DFT-PBEsol run on FeCo4Pd2Pt3 (space group Pmm2, #25), at 10 GPa finished: net magnetic moment = 1.18 μB per atom
DFT-PBEsol run on CdF2, sheet finished: formation energy = -2.06 eV per atom
PBEsol+DMFT run on C15 YCo2 finished: largest lasting moment of a d shell in the paramagnet = 0.334 μB, largest instantaneous moment of a d shell = 1.482 μB, mass enhancement of the quasiparticles = 1.617
DFT (r2SCAN) run on InAl7As7P (space group Cm, #8), at 6 GPa finished: longest distance from Al to its first shell of neighbours = 2.423 Å, change in volume = -6.641 %
r²SCAN+rVV10 run on Ba2VO3H (space group Immm, #71) (remark: doubtful) finished: hole mass (harmonic mean over directions) = 5.298 m_e
DFT (r2SCAN) run on NiO (space group R-3m, #166), +1.5% uniaxial strain along [1-100], other dimensions held finished: net magnetic moment = 0.00 μB per atom
DFT (LDA) run on Li2Lu2Pd2SnSi (space group R3m, #160) finished: mean electron effective mass = 0.43 electron masses
SevenNet-0 (machine-learned potential) run on NbFeAs (space group P-62m, #189) (remark: not the ground state) finished: formation energy = -0.42 eV per atom
PET-OMAD-S (machine-learned potential) run on TiAlMo5 (space group Fmm2, #42), at 3 GPa finished: volume = 15.0 Å³ per atom
GAM run on Cs2SiH6 (space group Fm-3m, #225), +1% uniaxial strain along [001] finished: mean electron effective mass = 0.45 electron masses
DFT (LDA) run on FeRh4AuGa2 (space group P4/mmm, #123) finished: density of states within about 0.2 eV of the Fermi level = 0.720 states/eV per atom, spin polarisation near the Fermi level = 8.59 %, shear modulus (Hill average) = 67.90 GPa, Young's modulus (Hill average) = 185.7 GPa, elastic constant C11 = 302.6 GPa, elastic constant C12 = 165.6 GPa
r²SCAN+D3(BJ) run on MoTe2 (space group P2_1/m, #11) finished: theoretical band gap = 0.00 eV [lab value: MoTe2 (P21/m): band gap 0.01 eV (film, 1 layer, Arrhenius fit of resistance near charge neutrality)]
DFT (r2SCAN) run on AgH2OCl (space group Pmma, #51), +1% biaxial strain in the (001) plane finished: mean electron effective mass = 0.38 electron masses
DFT (LDA) run on CaTiPb2O6 (space group F-43m, #216) finished: theoretical smallest direct gap = 2.059 eV
vdW-DF-C09 run on ZrSeTe (space group P3m1, #156) (remark: doubtful: it includes the strain energy of another functional's geometry) finished: energy relative to the P21/m order = -10.60 meV/atom
DFT (LDA) run on Zr3TeSeS4, 2D form finished: electron affinity = 5.41 eV
DFT (LDA) run on BaMnAlIn2 (space group P4/mmm, #123) finished: theoretical band gap = 0.00 eV
rVV10 run on Sc2BiSbS6 (space group Cm) finished: theoretical band gap = 1.21 eV
PET-OMAD-S (machine-learned potential) run on LiAgInTaTe4 (space group P222, #16) (remark: without LO-TO splitting) finished: highest zone-center phonon frequency = 385 cm⁻¹
r²SCAN+SOC run on HgSnBi2 (space group P4/mmm) (remark: doubtful: it includes the strain energy of another functional's geometry) finished: energy relative to the Fm-3m order = -1.946 meV/atom
SevenNet-0 (machine-learned potential) run on AuCo4NiSn2 (space group Amm2, #38) finished: shear modulus (Hill average) = 28.74 GPa, Young's modulus (Hill average) = 79.88 GPa, Poisson's ratio (Hill average) = 0.389, longitudinal speed of sound in a polycrystal = 3.868 km/s, transverse speed of sound in a polycrystal = 1.646 km/s, elastic Debye temperature = 228.4 K
HSE06+D3(BJ) run on C16H14IN3S2 (space group P1, #1), at 3 GPa finished: theoretical band gap = 3.31 eV
PET-OMat-S (machine-learned potential) run on CoRhAl4 (space group Cmmm, #65) finished: volume = 13.7 Å³ per atom
MVS run on BaCaRuGaO6 (space group F-43m) (remark: not the ground state) finished: mean electron effective mass = 1.18 electron masses